Calculated properties

formula	space group	system	expt.	functional	remark	result
MgCu2SiSe4	No. 31	-	-	DFT (PBEsol)	-	energy of formation -0.52 eV/atom
CuPdP	No. 216	-	-	MACE-MPA-0 (machine-learned potential)	-	longitudinal speed of sound in a polycrystal 4.620 km/s; transverse speed of sound in a polycrystal 2.110 km/s; elastic Debye temperature 287.6 K
Au2ZnSiSe2S2	No. 5	-	-	DSH	-	computed band gap 1.92 eV
ordered Ba0.5Sr0.5Ni2	No. 71	-	-	DFT (PBEsol)	-	energy of formation 0.09 eV/atom
ordered Sn0.25Si0.25Ge0.5	No. 25	-	-	PET-OMat-S (machine-learned potential)	-	volume 25.9 Å³/atom
L12 TiAl3	Pm-3m	-	TiAl3 (phase not stated): band gap 0 eV (metallic, no gap)	HSE03	-	computed band gap 0.00 eV
Y4CNS2	P2/m	-	-	HISS	-	computed band gap 0.00 eV
K2Ca2BiAs	No. 99	-	-	DFT-LDA	-	energy of formation -0.83 eV/atom
CsScSeTe	No. 160	-	-	PET-OMat-S (machine-learned potential)	-	shear modulus (Hill average) 19.50 GPa; Young's modulus (Hill average) 48.78 GPa; elastic constant C11 56.45 GPa; elastic constant C12 16.98 GPa; elastic constant C13 19.95 GPa; elastic constant C33 68.45 GPa
RuIrGe2	No. 26	-	-	DFT (PBEsol)	-	density of states within about 0.2 eV of the Fermi level 0.416 states/eV per atom; shear modulus (Hill average) 92.39 GPa; Young's modulus (Hill average) 242.2 GPa; Poisson's ratio (Hill average) 0.311; longitudinal speed of sound in a polycrystal 5.209 km/s; transverse speed of sound in a polycrystal 2.731 km/s
CsBaCO3F	No. 187	-	-	DFT (PBEsol)	-	shear modulus (Hill average) 17.34 GPa; Young's modulus (Hill average) 45.68 GPa; elastic constant C11 71.74 GPa; elastic constant C12 34.04 GPa; elastic constant C13 20.93 GPa; elastic constant C33 79.48 GPa
CdPbS2	No. 160	at the lattice parameters of CdHgS2	-	DFT (r2SCAN)	without LO-TO splitting	top optical phonon 341 cm-1
pyroxene-type BiGaO3	-	biaxially strained by +0.75% in the (010) plane	-	DFT (r2SCAN)	-	longest distance from Ga to its first shell of neighbours 1.870 Å; strain normal to the (010) plane -0.643 %
TiRuW2N4	No. 25	at the lattice parameters of TiNbW2N4	-	DFT (r2SCAN)	-	density of states within about 0.2 eV of the Fermi level 0.494 states/eV per atom
CaAuPdGe2	No. 119	-	-	r2SCAN+rVV10	-	energy of formation -0.59 eV/atom
SrCaZr2O6	No. 26	-	-	SOGGA11	doubtful: it includes the strain energy of another functional's geometry	energy of formation -2.86 eV/atom
ordered AlP0.25As0.75	No. 160	under an applied pressure of 4 GPa	-	DFT (PBEsol)	-	computed smallest direct gap 2.058 eV
PbHfO3	No. 160	-	PbHfO3 (Pbam): volume 14.12 Å³/atom (diffraction)	DFT (r2SCAN)	-	volume 14.4 Å³/atom
Hg3MgSSe3	No. 6	-	-	DFT (PBEsol)	-	bulk modulus 51 GPa
Be4CdTe5	No. 119	+1.6% axial strain along [001] at fixed cross-section	-	hybrid DFT (HSE06)	without LO-TO splitting	top optical phonon 516 cm-1
BaCa2Br6	No. 162	+2.4% axial strain along [0001] at fixed cross-section	-	DD-RSH-CAM	-	computed smallest direct gap 7.652 eV
Mo2Ru	No. 164	-	-	DFT (r2SCAN)	-	density of states within about 0.2 eV of the Fermi level 1.175 states/eV per atom
CaSi2O5	C2/c	on the lattice of CaGe2O5	-	r2SCAN+D3(BJ)-ATM	-	lowest optical phonon at the zone centre (negative if imaginary) 110.1 cm⁻¹; mean electronic relative permittivity 3.108; long-wavelength refractive index (mean over directions) 1.763
Sn2Ge3Se6	No. 5	-	-	r2SCAN+SOC	-	computed band gap 0.00 eV
RbCdYBr3Cl3	No. 1	-	-	LAK	doubtful: it includes the strain energy of another functional's geometry	energy of formation -2.09 eV/atom
LiRuSb2O6	No. 146	-	-	DFT-LDA	doubtful: it relaxed to a cell whose proportions differ from the given one's by over 8%	density of states within about 0.2 eV of the Fermi level 0.388 states/eV per atom
Ti4Si2CN	No. 164	-	-	DFT (PBEsol)	without LO-TO splitting	top optical phonon 663 cm-1
La2Au4ZnGaIn2	No. 21	-	-	PBEsol+D3(BJ)	-	density of states within about 0.2 eV of the Fermi level 0.563 states/eV per atom
Ru2PtAl3	Cmmm	-	-	hybrid DFT (HSE06)	-	bulk modulus 224 GPa
Na2CdSnBr6	R3	-	-	hybrid DFT (HSE06)	-	computed smallest direct gap 3.344 eV
Tl3Cd2Cl7	No. 139	-	-	optB88-vdW	-	bulk modulus 28 GPa
NbNiSn	F-43m	at 1.5 GPa	-	DFT (PBEsol)	-	density of states within about 0.2 eV of the Fermi level 1.225 states/eV per atom; mean Fermi velocity 2.315 10⁵ m/s